First-principles data

At the rVV10 level, Cl6 Li2 Re1 (P-31m, trigonal) (remark: not the ground state) shows a K0 of 19 GPa. Measurements on I4 Si1 (Pa-3) find a volume of 42.98 Å³/atom (diffraction). At the PBEsol+D3(BJ) level, I4 Si1 (I-42m, tetragonal) shows a cell volume per atom of 37.1 Å³/atom. At the B3PW91 level, Bi4 S7 Sn1 (Cm, monoclinic) (-4.5% uniaxial strain along [100], other dimensions held) shows a calculated Eg (direct) of 1.173 eV. At the r²SCAN level, Ag2 Hg1 S2 Se2 Si1 (Fmm2, orthorhombic) shows an average electron effective mass of 0.13 m_0. When TiSi2 (Fddd) at ambient pressure is measured, the volume is 14.14 Å³/atom (diffraction). At the CHGNet 0.3.0 (machine-learned potential) level, C40 TiSi2 (P6222) (at 4.5 GPa) shows a cell volume per atom of 13.7 Å³/atom. According to r²SCAN, As1 Br2 Cl1 Pb3 (P4/mmm, tetragonal) has a formation energy per atom of -0.77 eV/atom. At the HSE06+D3(BJ) level, ordered In0.5Ga0.5Se0.875Te0.125 (P3m1, trigonal) shows a calculated Eg (direct) of 1.073 eV. According to HSE, Pt1 S1 Se1 (P63mc, hexagonal) (on the lattice of HfSSe) has a calculated Eg (direct) of 1.795 eV and a mh* (harmonic average over directions) of 1.096 m_0. According to LDA, Nb3 S2 Te4 (P3m1, trigonal) has an average DOS within approximately ±0.2 eV of the Fermi level of 1.151 states/eV per atom. According to SevenNet-0 (machine-learned potential), Mg3SnSi2O8 (C2/m) (-2% biaxial strain in the (100) plane) has a strain energy Es of 5.030 meV per atom and an average in-plane stress (tensile positive) of -3.173 GPa. According to PET-OMat-S (machine-learned potential), MgLuCu2 (Fm-3m) has a longitudinal wave velocity of the polycrystalline aggregate of 3.619 km/s, a polycrystalline shear wave velocity of 1.744 km/s and a θD from the mean sound velocity of 225.0 K. According to r²SCAN, Ir1 Ti2 (Fd-3m, cubic) (on the lattice of Ti2Co) has an average DOS within approximately ±0.4 eV of the Fermi level of 1.050 states/eV per atom.